Computed values

Crystal, Space group, System, Method, Volume per atom [Å3/atom], experimental value
Tl2TeCl6, Fm-3m, -, PET-MAD-S 1.6 (machine-learned potential), 29, volume 28.68 Å³/atom (diffraction)
Al2O3, R-3, -, rigid-ion Morse (force field), 9, Al2O3 (R-3c): volume 8.47 Å³/atom (diffraction)
trigonal selenium, P3₂21, -, revPBE+D3(BJ), 23, volume 27.26 Å³/atom (diffraction)
Ti₂ZrN₂O, I4mm, +1% biaxial strain in the (100) plane, r2SCAN, 11, -